## SiC in P63/mmc, (10-10) surface, 4.9 Å film
non-SCC DFTB (tight binding) results
surface energy: 1.44 J/m2
experimental value: SiC (phase not stated): mean surface energy = 2.8 J/m² (ceramic)

## NiSi (nickel monosilicide) in No. 59, (010) surface, 16.4 Å thick
GGA-PBEsol results
calculated band gap: 0.00 eV
experimental value: bulk NiSi (Pnma): band gap = 0 eV (a metal, no gap)

## B2 nickel monoaluminide in No. 221
optB86b-vdW results
remark: doubtful: it includes the strain energy of another functional's geometry
energy of formation: -0.67 eV/atom
experimental value: formation enthalpy = -118.5 kJ/mol (β)

## WTiCN in No. 156
GGA-PBEsol results
remark: doubtful: it includes the strain energy of another functional's geometry
energy of formation: -0.77 eV/atom

## Ba2Pd7Hg3O14 in C2/m, Pt substituting for Pd (site 4 of 4), 1 in 7
r2SCAN meta-GGA results
remark: doubtful: it includes the strain energy of another functional's geometry
substitution energy: -0.15 eV

## LaAsO$_4$ (lanthanum orthoarsenate) in No. 141
GGA-PBE results
energy of formation: -2.39 eV/atom
experimental value: LaAsO4 (P21/c): formation enthalpy = -1556.9 kJ/mol (298 K)

## HfWO$_4$ (hafnium tungsten oxide) in No. 4, (001) surface, 10.3 Å thick
GGA-PBEsol results
work function: 2.71 eV

## intermetallic Cu$_3$Al$_2$, (001) surface slab, ~10 Å thick ({103} of the parent tetragonal lattice), outermost Al replaced by In
GGA-PBE results
remark: doubtful
density of states within about 0.2 eV of the Fermi level: 0.322 states/eV per atom

## Co2ZrSi2 in I4/mmm, (100) surface, 3.7 Å film
GGA-PBE results
work function: 4.33 eV

## Sc2O3 in P-3m1
GGA-PBEsol results
lattice constant a: 3.362 Å
lattice constant c: 5.550 Å

## intermetallic CoFe, (010) surface slab, approximately 12 Å thick, {110} in cubic notation, with tungsten replacing the outermost iron
GGA-PBE results
net moment: 1.42 μB/atom

## Bi5SbTe9 in Cm, sheet, 1 layer
HSE06@PBE results
electron affinity: 4.09 eV

## intermetallic Mn$_2$Fe$_3$ in No. 12
DFT-LDA results
shortest distance between two atoms: 2.381 Å

## Au3In in Pmmn, (100) surface, 9.4 Å film
GGA-PBEsol results
work function: 4.92 eV

## L11 PtCu in R-3m, (10-10) surface, 4.7 Å film
GGA-PBE results
surface energy: 1.74 J/m2

## NbMoS$_4$ (niobium molybdenum sulfide) in No. 51, antimony incorporated on the niobium sublattice, on 1 of 4 sublattice sites
PBE+D3(BJ) results
substitution energy: 4.91 eV